Calculated properties

When hexagonal Au2SbTe [P-6m2] (using the Cu2SbTe cell parameters) is calculated with r2SCAN+SOC, the theoretical band gap is 0.00 eV. We ran HSE06 on rhombohedral Mg2Zn3Al [R-3m] (-0.8% equibiaxial strain in (0001)) and found that its theoretical band gap is 0.00 eV. We ran LAK on hexagonal AuPt [P-6m2] and found that its theoretical band gap is 0.00 eV. In experiments on Au0.5Pt0.5 (alloy), the band gap is 0 eV (metallic, no gap). We ran HSE06 on K2AgIrCl6 [P-3m1] (+0.5% uniaxial strain along [1-100]) and found that its theoretical band gap is 3.48 eV. We ran HSE06 on monoclinic sodium ozonide [P21] (under an applied pressure of 20 GPa) and found that its theoretical band gap is 0.00 eV. We ran HISS on orthorhombic vanadium monosulfide [Pnma] (strained +0.75% in shear between [001] and [100]) and found that its theoretical band gap is 0.00 eV. When Cs2KCo3Se6 [C2/m] (+2.4% biaxial strain in the (100) plane, other dimensions held) is calculated with GW (G0W0@PBEsol), the theoretical band gap is 0.90 eV. When trigonal Hf2N2S [P-3m1] is calculated with HLE17, the theoretical band gap is 1.25 eV. When orthorhombic ZnSiSb2 [Pna21] is calculated with HISS, the theoretical band gap is 1.16 eV. When 4H-zinc sulphide is calculated with HSE12s, the theoretical band gap is 3.60 eV. Experiment gives ZnS (P63mc) a band gap of 3.85 eV (4H). We ran DD-r2SCANH on Cs2SICl3Br2 [Fmm2] and found that its theoretical band gap is 3.02 eV. We ran r²SCAN on Fr5CuO2S [P4/mmm] and found that its theoretical band gap is 0.64 eV. When Hf2WN3 [Immm] is calculated with LDA, the theoretical band gap is 0.00 eV. We ran HSE06 on EuGe2-type barium disilicide (+0.75% equibiaxial strain in (10-10)) and found that its theoretical band gap is 0.00 eV. In experiments on unstrained BaSi2 (phase not stated), the band gap is 1.3 eV (approximate value). When tetragonal VGeO4 [I-4] is calculated with MS-PBEl, the theoretical band gap is 0.71 eV. We ran PBEsol+D3 on cubic Ba2AuP [Fm-3m] (-0.75% equibiaxial strain in (111)) and found that its theoretical band gap is 0.48 eV. When tetragonal Cd2BeS2Te [I-4m2] is calculated with HSE06, the theoretical band gap is 1.44 eV. When Ti3Nb3Si4 [Amm2] is calculated with HSE06, the theoretical band gap is 0.00 eV. When trigonal Ga2AlPAs2 [P3m1] is calculated with evGW0@r2SCAN, the theoretical band gap is 1.82 eV. We ran WC+SOC on tetragonal Ca2Cu [I4/mmm] and found that its theoretical band gap is 0.00 eV. We ran PBEsol+DMFT on orthorhombic YRuIr [Imma] (-3% equibiaxial strain in (001)) and found that its theoretical band gap is 0.00 eV. When tetragonal CdZnSnSe4 [I-4] is calculated with HSE06, the theoretical band gap is 1.79 eV. We ran PBEsol on Rh2CdAu3Zn6 [I4mm] and found that its theoretical band gap is 0.00 eV. When triclinic Rb2AsPS4 [P1] is calculated with PBEsol, the theoretical band gap is 1.75 eV. When monoclinic Mg2Zn2SeS3 [C2] is calculated with DSH, the theoretical band gap is 4.38 eV. When hexagonal Mg4Pt2GaSi [P-6m2] is calculated with PBEsol, the theoretical band gap is 0.00 eV. When tetragonal ZrTiTa2Ge2 [I4mm] is calculated with PBEsol+DMFT, the theoretical band gap is 0.00 eV. We ran HSE06 on cubic Ba2ZrSnO6 [Fm-3m] and found that its theoretical band gap is 5.94 eV. When BaZr0.5Sn0.5O3 (alloy, Pm-3m) is measured, the band gap is 4.2 eV (UV-vis diffuse reflectance at room temperature). When trigonal Pt3Se4Te2 [P3m1] (+1.6% strain along [11-20], no Poisson relaxation) is calculated with HSE06+D3(BJ), the theoretical band gap is 0.00 eV. When Sc6Sb2PS3 [C2/m] (on the lattice of Sc6As2PS3) is calculated with OFR2, the theoretical band gap is 0.00 eV. When orthorhombic GaAlN2 [Pmmn] (-3% equibiaxial strain in (100)) is calculated with r²SCAN, the theoretical band gap is 2.90 eV. We ran HSE06 on monoclinic MgAg2Al2 [C2/m] (+2.4% equibiaxial strain in (001)) and found that its theoretical band gap is 0.00 eV.